When K2CaC2O6 (R-3m) is measured, the bulk modulus is 46.9 GPa (single crystal, 295 K, single-crystal and powder synchrotron XRD in a diamond anvil cell). At the BEEF-vdW, Reuss's bound, as under hydrostatic pressure level, K₂CaC₂O₆ (space group R-3m, No. 166) shows a bulk modulus of 39 GPa.

Measurements on MgCO3 (R-3c) find a bulk modulus of 103 GPa (magnesite, powder, K0' = 4, high-pressure X-ray diffraction). According to HSEsol, Reuss's bound, as under hydrostatic pressure, calcite-type magnesium carbonate has a bulk modulus of 115 GPa.

As measured, MgSiO3 (R-3) has a bulk modulus of 212 GPa (ilmenite, adiabatic). According to r2SCAN+rVV10, akimotoite (magnesium metasilicate) has a bulk modulus of 216 GPa.

When CeB6 (Pm-3m) is measured, the bulk modulus is 166 GPa (simple cubic hexaboride, 300 K, x-ray diffraction under pressure). According to optB86b-vdW, cerium hexaboride (space group Pm-3m, No. 221) has a bulk modulus of 174 GPa.

When MgF2 (P42/mnm) is measured, the bulk modulus is 101.9 GPa (adiabatic). At the PBEsol level, rutile MgF2 (space group P42/mnm) shows a bulk modulus of 98 GPa.

When CdCO3 (R-3c) is measured, the bulk modulus is 97 GPa (calcite structure, powder, 300 K, high-pressure energy-dispersive XRD). At the r2SCAN level, otavite (cadmium carbonate) (space group R-3c, No. 167) shows a bulk modulus of 107 GPa.

According to PBEsol, cubic cesium silver bismuth chloride has a bulk modulus of 30 GPa.

When Ga2O3 (C2/m) is measured, the bulk modulus is 202 GPa (β). According to revPBE+D3, β-gallium oxide (space group C2/m, No. 12) has a bulk modulus of 160 GPa.

As measured, RbCaF3 (Pm-3m) has a bulk modulus of 50.33 GPa (cubic perovskite, 298 K, adiabatic, from single-crystal elastic constants, ultrasonic pulse). At the HSE06+D3 level, cubic rubidium calcium fluoride shows a bulk modulus of 55 GPa.

Measurements on TbN (Fm-3m) find a bulk modulus of 176 GPa (high-pressure X-ray powder diffraction to 43 GPa). According to rev-vdW-DF2, NaCl-type terbium nitride has a bulk modulus of 168 GPa.

When Ir (Fm-3m) is measured, the bulk modulus is 360 GPa (fcc, 300 K, MgO pressure medium, to 35 GPa, XRD compression). At the revPBE+D3 level, iridium shows a bulk modulus of 388 GPa.

When CaSnO3 (Pnma) is measured, the bulk modulus is 167.2 GPa (powder, ultrasonic interferometry). At the LDA level, calcium stannate (space group Pnma, No. 62) shows a bulk modulus of 171 GPa.

In experiments on TaB2 (P6/mmm), the bulk modulus is 336.3 GPa (AlB2-type hexagonal, powder, equation of state from high-pressure X-ray diffraction). At the PBEsol, Reuss's bound at 300 K, on the crystal relaxed again in that level, AlB2-type TaB2 (space group P6/mmm) shows a bulk modulus of 306 GPa.

In the lab, Al2O3 (R-3c) shows a bulk modulus of 254 GPa (corundum, adiabatic). According to HSE06, α-Al2O3 (space group R-3c) has a bulk modulus of 258 GPa.

In the lab, GaAs (F-43m) shows a bulk modulus of 75.4 GPa (zincblende). At the SCAN level, zinc-blende GaAs (space group F-43m) shows a bulk modulus of 72 GPa.

Measurements on FeCr2O4 (Fd-3m) find a bulk modulus of 203.3 GPa (chromite, spinel, single crystal, 298 K, adiabatic). At the PBEsol, Reuss's bound at 300 K, on the crystal relaxed again in that level, chromite (FeCr₂O₄) shows a bulk modulus of 188 GPa.

Experimentally, Bi2S3 (Pnma) has a bulk modulus of 36.6 GPa (pressure-volume equation of state). According to optB86b-vdW, under hydrostatic pressure, bismuthinite (Bi2S3) (space group Pnma) has a bulk modulus of 36 GPa.

When CuCrO2 (R-3m) is measured, the bulk modulus is 156 GPa (delafossite, powder, 298 K, 3rd-order Birch-Murnaghan fit, high-pressure XRD). According to r2SCAN+U, Reuss's bound at 300 K, cuprous chromite (space group R-3m, No. 166) has a bulk modulus of 156 GPa.

When CaMgSi2O6 (C2/c) is measured, the bulk modulus is 113 GPa (clinopyroxene, 298 K, adiabatic). According to RPBE, Reuss's bound, as under hydrostatic pressure, diopside (calcium magnesium metasilicate) has a bulk modulus of 80 GPa.

Experimentally, EuSe (Fm-3m) has a bulk modulus of 53 GPa (cubic). At the r2SCAN+rVV10 level, rock-salt europium selenide shows a bulk modulus of 50 GPa.

As measured, Cu (Fm-3m) has a bulk modulus of 137.1 GPa (300 K, ultrasonic pulse-echo). At the r2SCAN+D4 level, Cu (space group Fm-3m) shows a bulk modulus of 172 GPa.

Measurements on MgB2 (P6/mmm) find a bulk modulus of 142.5 GPa (ceramic, resonant ultrasound spectroscopy). According to AM05, Reuss's bound, as under hydrostatic pressure, AlB2-type magnesium diboride (space group P6/mmm, No. 191) has a bulk modulus of 147 GPa.

When In2O3 (Ia-3) is measured, the bulk modulus is 184 GPa (powder, synchrotron XRD in diamond anvil cell at room temperature). At the LDA level, bixbyite indium oxide (space group Ia-3, No. 206) shows a bulk modulus of 174 GPa.

Experiment gives NiF2 (P42/mnm) a bulk modulus of 120.7 GPa (adiabatic). At the r2SCAN+D3 level, rutile nickel fluoride (space group P4₂/mnm, No. 136) shows a bulk modulus of 129 GPa.